| Formula | Space group | Functional | Calculated energy band gap [eV] | experiment |
|---|---|---|---|---|
| Au₂BaS₂ | I4/mmm | HSEsol | 0.7 | Au2BaS2 (I41/amd): optical gap = 2.49 eV (at an unstated temperature) |
| CuTe₂Cl | P2₁ | r2SCAN+rVV10 | 1.0 | CuTe2Cl (P21/c): optical gap = 1.2 eV (single crystal, 298 K, spectral reflectance) |
| FeCs₃O₄ | P4̄2m | r2SCAN+U | 0.9 | - |
| Sc₃CNF₂ | P2/m | HSE06 | 0.8 | - |
| RhCo₂Se₄ | Imma | r2SCAN+rVV10 | 0.2 | - |
| AgP₂ | P2₁/c | r2SCAN+rVV10 | 0.8 | - |
| zircon-type LaPO₄ | - | HSE06 | 7.3 | LaPO4 (P21/c): band gap = 8.7 eV |
| CsRbIn2I6 | Fm-3m | HSE06 | 0.0 | - |
| MgBa₂Br₆ | Fm3̄m | PBE | 3.5 | - |
| NbSiBr₆Cl₂ | C2/m | HSE06 | 2.0 | - |
| MnWO4 | F-43m | PBE | 2.2 | - |
| Cs2HgCdF6 | Fm-3m | PBE0 | 4.5 | - |
| ordered K₁.₅Na₀.₅S | P4̄m2 | GW (G₀W₀@r2SCAN) | 4.3 | - |
| MnLuO₃ | Pnma | r2SCAN+U+rVV10 | 0.5 | MnLuO3 (P63cm): band gap = 1.1 eV (single crystal, onset of optical conductivity) |
| MgSiO₆H₆ | P1 | r2SCAN+rVV10 | 6.3 | - |
| Au₂BaP₄ | Fddd | HSE06 | 0.7 | - |